[GGA-PBEsol] trigonal CuPtSn2 (P-3m1, #164), -1.6% biaxial strain parallel to (0001): volume per atom = 18.9 Å3/atom
[GGA-PBE] Si2N2O (Cmc21) (remark: without LO-TO splitting): highest-frequency Γ mode without LO–TO splitting = 1041 1/cm
[SCC-DFTB (tight binding)] C (Fd-3m): electron effective mass = 0.37 m_e; vs experimental value: electron mass 0.386 m_e (diamond, single crystal, conductivity, time-resolved cyclotron resonance)
[PET-OMat-S (machine-learned potential)] trigonal Al3As5Ga3P (P3m1, #156): bulk modulus = 65 GPa
[GGA-PBE] monoclinic BaCClNS (P21/m, #11), uniaxial strain ∥ [010]: +3%: unit-cell edge length a = 5.865 Å, b lattice parameter = 4.786 Å, c-axis length = 8.799 Å, crystallographic density Dx = 3.142 g/cm^3, avg. NN distance rNN = 2.024 Å, shortest Ba nearest-neighbour distance = 2.908 Å; vs experimental value: BaCClNS (P21/m): a = 5.886, b = 4.658, c = 8.644 Å (single crystal, single-crystal X-ray diffraction, on the paper's own axes)
[SevenNet-l3i5 (machine-learned potential)] orthorhombic AlN2Sc (Pmn21, #31), Pm-ordered, unlike-pair fraction 50%: total energy with respect to the P3m1-ordered phase = -59.39 meV/atom
[PBE+D3(BJ)] monoclinic Br3I3Sn2 (Pm, #6): crystallographic density Dx = 4.868 g/cm^3, avg. NN distance rNN = 2.886 Å, unit-cell edge length a = 6.860 Å, b lattice parameter = 7.001 Å, c-axis length = 6.979 Å, angle between the a and c axes of the conventional cell = 119.2 degrees
[GGA-PBEsol] osbornite (NTi), uniaxial strain ∥ [110]: +1%: electronic DOS in a window of about ±0.2 eV centered on the Fermi energy = 0.406 states/eV per atom, mean Fermi speed = 7.251 10⁵ m/s, E_strain = 1.226 meV/atom, uniaxial tensile stress (negative in compression) = 4.568 GPa
[PET-MAD-S 1.6 (machine-learned potential)] GaAl3PAs3 (Cm), +1.6% uniaxial strain along [010]: volume per atom = 22.5 Å3/atom
[GGA-PBEsol] hexagonal Si3Ti3V2 (P63/mcm, #193), -1% biaxial strain parallel to (10-10): electronic DOS in a window of about ±0.4 eV centered on the Fermi energy = 0.665 states/eV per atom, E_strain = 2.948 meV/atom, mean in-plane stress σ∥ (positive = tensile) = -3.394 GPa
[rev-vdW-DF2] hexagonal INNb (P-6m2, #187): crystallographic density Dx = 6.564 g/cm^3, avg. NN distance rNN = 2.295 Å, unit-cell edge length a = 3.438 Å, c-axis length = 11.55 Å, ⟨dNN⟩ (N site, 4-fold coordination) = 1.992 Å
[GGA-PBEsol] orthorhombic PdSi2Ti (Pmc21, #26), uniaxial strain ∥ [001]: -2.4%: electronic DOS in a window of about ±0.2 eV centered on the Fermi energy = 0.417 states/eV per atom, E_strain = 2.561 meV/atom, uniaxial tensile stress (negative in compression) = -2.444 GPa